ordered Ga0.75In0.25N (space group I4/mmm) | DFT-PBEsol | c44: 170.2 GPa | isotropic Poisson ratio (VRH): 0.244 | longitudinal wave velocity of the polycrystalline aggregate: 7.083 km/s | S-wave velocity of the polycrystalline material: 4.121 km/s | elastic Debye temperature θ_D: 626.0 K
zinc-blende GeC, (110) in-plane biaxial strain of -2.25%, no out-of-plane cell relaxation | DFT-PBEsol | m_e*: 0.32 m_0
MnFe3 (space group C2/m), under 2 GPa | DFT-PBE (remark: doubtful) | net magnetic moment μ: 0.76 μB per atom
NbSe2, sheet | DFT-PBE | workfunction: 5.54 eV
CsInCl4 (space group P42/nmc), (001) in-plane biaxial strain of -2.25%, no out-of-plane cell relaxation | HSE06@PBE | calculated E_g^dir: 5.166 eV
SbNbSe4 (space group P-6m2) | PBE+D3(BJ) | ΔE_f: -0.38 eV/atom
InAlSn2O6 (space group R3), (0001)-plane biaxial strain: +0.5% | DFT-PBEsol | hole effective mass (harmonic mean over directions): 2.226 m_0 | E(ε) − E(0): 0.428 meV per atom | mean in-plane normal stress in the tension-positive convention: 1.339 GPa
W2S3Se, sheet, +4% uniaxial strain along a shortest lattice vector, other dimensions held | DFT-PBE | E(ε) − E(0): 18.19 meV per atom | uniaxial membrane stress (negative in compression): 4.762 N/m
B2 SiRu | MACE-MPA-0 (machine-learned potential) | modulus of rigidity (Hill average): 119.2 GPa | Young's modulus E in the Hill approximation: 316.7 GPa | c11: 548.8 GPa | c12: 188.2 GPa | c44: 89.78 GPa | isotropic Poisson ratio (VRH): 0.329
NbSi2C3 (space group I-4m2) | PET-OMat-S (machine-learned potential) | ΔE_f: 0.06 eV/atom
wurtzite AlP (space group P63mc) | GFN1-xTB (tight binding) | average volume per atom: 21.5 Å3/atom
IrTe2 (space group C2/m), (001)-plane biaxial strain: +1% | DFT-PBEsol | average volume per atom: 23.8 Å3/atom [observed: unstrained IrTe2 (C2): volume 23.77 Å³/atom (100 K, diffraction)]
ilmenite NaSbO3 (space group R-3), +1% biaxial strain in the (0001) plane | DFT-PBEsol | a-axis length: 5.388 Å | length of lattice vector c: 15.93 Å | calculated density: 4.796 g cm⁻³ | mean distance to the closest neighbouring atom: 2.072 Å | minimum distance from Sb to its nearest neighbors: 2.007 Å | largest Sb–ligand distance in the first coordination shell: 2.036 Å [observed: unstrained NaSbO3 (R-3): a = 5.301, c = 15.932 Å (X-ray diffraction); unstrained NaSbO3 (brizziite, R-3): density 4.95 g/cm³ (calculated from X-ray cell)]
ZnSiN2 (space group P-6m2) | optB88-vdW | average DOS within approximately ±0.2 eV of the Fermi level: 0.270 states/eV per atom | average v_F: 4.999 10⁵ m/s
SnWS4 (space group P-6m2) | r2SCAN+rVV10 | ΔE_f: -0.51 eV/atom
Ba2ScTaO6 (space group P4/mmm) | PET-OMat-S (machine-learned potential) | average volume per atom: 14.4 Å3/atom
Pd3Mn (space group Pm-3m), with the lattice vectors of Ni3Mn | DFT (LDA) | average DOS within approximately ±0.2 eV of the Fermi level: 0.983 states/eV per atom | spin polarization ratio near the Fermi energy: 50.10 % | maximum site-projected spin moment: 3.022 μB [observed: unstrained Pd3Mn (long-period Cu3Au-type superlattice, I4/mmm): ordered moment 4.1 μB (powder, for Mn, neutron diffraction)]
ZrI4 (space group P2/c), +2.4% [100] uniaxial strain | PBE+D3(BJ) | largest Zr–ligand distance in the first coordination shell: 3.027 Å | average transverse strain: -0.571 %
Mg4PbSiO8 (space group F-43m), (111)-plane biaxial strain: +1% | DFT-PBEsol (remark: doubtful) | hole effective mass (harmonic mean over directions): 3.402 m_0
CsRbSn2Br6 (space group P4/mmm), +2% biaxial strain in the (100) plane | PET-OMat-S+D3(BJ) (machine-learned potential) | average volume per atom: 40.6 Å3/atom
Lu2TaNbO8 (space group P2) | DFT-PBE | a-axis length: 5.099 Å | unit cell dimension b: 5.488 Å | length of lattice vector c: 5.280 Å | calculated density: 8.496 g cm⁻³ | mean distance to the closest neighbouring atom: 1.979 Å | conventional unit cell angle β: 95.94 °
NiAs-type NbS (space group P63/mmc), +3% biaxial strain in the (0001) plane | DFT (r2SCAN) | average volume per atom: 16.2 Å3/atom [observed: unstrained NbS (P63/mmc): volume 15.42 Å³/atom (diffraction)]
Al13Os4 (space group C2/m), [100] axis strained by +1.5%, remaining dimensions unchanged | PET-OMat-S (machine-learned potential) | E(ε) − E(0): 2.589 meV per atom | applied uniaxial stress (σ > 0 for tension): 3.461 GPa
CsCl-type FeRh, (001)-plane biaxial strain: -4.5% | DFT-PBE | net magnetic moment μ: 2.03 μB per atom [observed: unstrained FeRh (CsCl-type, Pm-3m): saturation moment per atom 1.85 μB (polycrystal, 52.0 at.% Rh; high-temperature ferromagnetic phase, extrapolated to 0 K, magnetization)]
ordered Mg0.5Zn0.5Se (space group P3m1), P3m1-type order, 25% pairs of dissimilar atoms | SCAN | calculated bandgap: 2.06 eV
CdHg2Te3 (space group P3m1) | DFT-PBE | average volume per atom: 36.5 Å3/atom
AlB3N3P (space group Pmm2) | DFT (LDA) | average volume per atom: 10.9 Å3/atom
ordered W0.5Mo0.5S2, ultrathin sheet | PBE0@PBE | calculated bandgap: 3.05 eV
Pd2HgAg (space group C2/m), (010)-plane biaxial strain: -1% | DFT (r2SCAN) | average volume per atom: 16.7 Å3/atom
Li2Se (space group Fm-3m), under 4 GPa | DFT-PBEsol | calculated E_g^dir: 3.767 eV
La2YAlO6 (space group P4/mmm) | DFT-PBEsol | m_e*: 0.63 m_0
ordered Ge0.1875Si0.8125 (space group Pm), (001) in-plane biaxial strain of +1.5%, no out-of-plane cell relaxation | DFT-PBE | hole effective mass (harmonic mean over directions): 0.189 m_0 | E(ε) − E(0): 6.014 meV per atom | mean in-plane normal stress in the tension-positive convention: 2.986 GPa